DFT results

DD-r2SCANH run on MgLuNO (space group Pmma) finished: calculated band gap = 3.27 eV
PBEsol+D3(BJ) run on NaInTe₂ (space group P-4m2) (remark: doubtful) finished: hole mass (harmonic mean over directions) = 0.880 m_e
r2SCAN run on Zr₄RuPd (space group P4/mmm) finished: lowest optical phonon at the zone centre (negative if imaginary) = 72.30 cm⁻¹
HSE06 run on CdGa₄Sb₄Te (space group R3m) finished: calculated band gap = 0.67 eV [experimental value: CdGa4Sb4Te (alloy, F-43m): band gap = 0.8 eV (300 K, handbook value)]
PBEsol run on PbMgZn2Se2Te2 (space group Cm) finished: bulk modulus = 47 GPa
LDA run on TaGeSi (space group P4/mmm) finished: density of states within about 0.2 eV of the Fermi level = 0.275 states/eV per atom
PET-OMat-S (machine-learned potential) run on K₂Li₂TiSe₄ (space group C2/m) finished: formation energy = -1.19 eV/atom
optB88-vdW run on ZnCd₂C₃N₆ (space group C2/m), -1% biaxial strain in the (010) plane finished: volume = 12.6 Å³/atom
r2SCAN run on InGa₃PSb₂As (space group Pmm2) (remark: without LO-TO splitting) finished: highest zone-center phonon = 310 cm-1
PBEsol+DMFT run on Hf₄NbMo (space group Cmmm) finished: calculated band gap = 0.00 eV
r2SCAN+SOC run on trigonal barium disilicide (space group P-3m1), -1.6% uniaxial strain along [11-20] finished: density of states within about 0.2 eV of the Fermi level = 0.281 states/eV per atom, mean Fermi velocity = 5.717 10⁵ m/s, energy relative to the unstrained cell = 1.979 meV/atom, uniaxial stress, positive in tension = -1.589 GPa
PET-OMat-S (machine-learned potential) run on Ti₃MoGe₂ (space group P-3m1) finished: lowest optical phonon at the zone centre (negative if imaginary) = 109.5 cm⁻¹
r2SCAN run on AgCoS2 (space group C2/m) finished: volume = 17.2 Å³/atom
r2SCAN run on Sr₂Ca₄Te₅Se (space group C2/m) finished: mean electronic relative permittivity = 5.605, long-wavelength refractive index (mean over directions) = 2.368
rev-vdW-DF2 run on KHF (space group C2/m) finished: calculated smallest direct gap = 6.047 eV
PET-MAD-S 1.6 (machine-learned potential) run on CuSnBi (space group P6₃mc) (remark: without LO-TO splitting) finished: highest zone-center phonon = 170 cm-1
PBEsol run on BeCu₂SiTe₄ (space group I-42m) finished: shear modulus (Hill average) = 29.79 GPa, Young's modulus (Hill average) = 76.94 GPa, elastic constant C11 = 86.86 GPa, elastic constant C12 = 47.94 GPa, elastic constant C13 = 48.65 GPa, elastic constant C33 = 89.74 GPa
PBEsol run on Cs₂Li₄LaAcAs₄ (space group C2/m) finished: density = 4.889 g/cm³, mean distance to the nearest neighbour = 2.856 Å, lattice constant a = 20.18 Å, lattice constant b = 4.492 Å, lattice constant c = 7.788 Å, β of the conventional cell = 112.7 °
GLLB-SC run on low-cristobalite aluminium phosphate finished: calculated band gap = 10.12 eV [experimental value: AlPO4 (phase not stated): optical gap = 8.1 eV]
LDA run on PtIn2 (space group Fm-3m) finished: density of states within about 0.2 eV of the Fermi level = 0.367 states/eV per atom, mean Fermi velocity = 11.70 10⁵ m/s
r2SCAN run on BaCa₄Mg (space group P4/mmm) finished: density = 2.081 g/cm³, mean distance to the nearest neighbour = 3.714 Å, lattice constant a = 4.029 Å, lattice constant c = 15.82 Å, mean distance from the Ba site to its 12 nearest neighbours = 4.212 Å
PBEsol run on Hf5Mg (space group P4/mmm) finished: density of states within about 0.2 eV of the Fermi level = 1.080 states/eV per atom, shear modulus (Hill average) = 41.74 GPa, Young's modulus (Hill average) = 107.1 GPa, elastic constant C11 = 174.4 GPa, elastic constant C12 = 33.77 GPa, elastic constant C13 = 67.99 GPa
PBEsol run on BeZnSnPbAs₄ (space group I-4) finished: volume = 24.0 Å³/atom
AM05 run on BeZnB (space group F-43m) (remark: without LO-TO splitting) finished: highest zone-center phonon = 524 cm-1